Simulation summary

Calculations on CeTa4O12 in I4/mmm with r2SCAN yield a calculated least direct gap of 1.58 eV and a calculated band gap with spin-orbit coupling of 1.31 eV.

With HSE06, we obtain for In₂CeNaBr₆ in #146 a calculated least direct gap of 4.19 eV.

Calculations on AcSbOS₂ in #129 with HSE06 yield a calculated least direct gap of 0.67 eV, a calculated band gap with spin-orbit coupling of 0.56 eV and a calculated least direct gap with spin-orbit coupling of 0.56 eV.

Calculations on Ag4TiS4 in I-42m with HSE06 yield a calculated least direct gap of 2.57 eV and a calculated band gap with spin-orbit coupling of 2.15 eV.

Calculations on C₂₂H₁₈Cu₄I₄N₄S₂ in #2 with HSE06 yield a calculated least direct gap of 2.24 eV, a calculated band gap with spin-orbit coupling of 2.08 eV and a calculated least direct gap with spin-orbit coupling of 2.16 eV.

With HSE06, we obtain for MgMnI4 in R-3m a calculated least direct gap of 4.10 eV and a calculated band gap with spin-orbit coupling of 2.97 eV.

Experiment gives Mo3Zn2O8 (P63mc) a smallest direct gap of 1.9 eV (single crystal, photoelectrochemical photocurrent spectrum) and a band gap of 1.75 eV (polar hexagonal A2Mo3O8 (kamiokite type), single crystal, optical transmittance). Calculations on Mo₃Zn₂O₈ in #186 with HSE06 yield a calculated least direct gap of 2.92 eV and a calculated band gap with spin-orbit coupling of 2.91 eV.

Calculations on Ti₄FeMgO₁₀ in #38 with HSE06 yield a calculated least direct gap of 1.98 eV.